First-principles data

PET-MAD-S 1.6 (machine-learned potential) gives Cs2SeF2Cl4 (I4/mmm) a volume of 28.7 Å³/atom. PET-OMat-S (machine-learned potential) gives HfRu2In (P4/mmm) a volume of 16.8 Å³/atom. DFT (LDA) gives AgTl2GaF6 (No. 164) a volume of 16.8 Å³/atom. DFT-PBEsol predicts that ScGe2TaO8 (No. 119) has a volume of 11.2 Å³/atom. AM05 gives WMoRuNi (No. 47) a volume of 13.5 Å³/atom. HISS predicts that Fe4TiSi3 (P4/mmm) has a volume of 10.3 Å³/atom. DFT-PBEsol predicts that SnPbC3Si3 (Pm) has a volume of 15.4 Å³/atom. Tersoff (force field) gives ordered Ge0.75Si0.25 (No. 156) (+2% isotropic strain within the (0001) plane) a volume of 22.6 Å³/atom. DFT-PBEsol gives Ra3Sr3S2O4 (P-1) a volume of 23.7 Å³/atom. MS-B86bl predicts that Heusler ZrPd2Al (No. 225) has a volume of 16.6 Å³/atom. rVV10 predicts that TeAsCl (No. 156) has a volume of 27.6 Å³/atom. HISS predicts that Ti4O5 (No. 87) has a volume of 9.9 Å³/atom. PET-OMAD-S (machine-learned potential) predicts that Hf5TiS6 (P-62m) (+1% biaxial strain in the (0001) plane) has a volume of 16.5 Å³/atom. mBEEF gives LaTa2Ge2 (No. 139) a volume of 20.1 Å³/atom. DFT-r2SCAN gives B2 RuAl (Pm-3m) (-2.4% uniaxial strain along [001]) a volume of 13.1 Å³/atom. Experiment gives unstrained RuAl (Pm-3m) a volume of 13.39 Å³/atom (diffraction). r²SCAN+D3(BJ)-ATM predicts that zinc-blende CdS (F-43m) has a volume of 25.1 Å³/atom. In experiments on it, the volume is 24.81 Å³/atom (diffraction).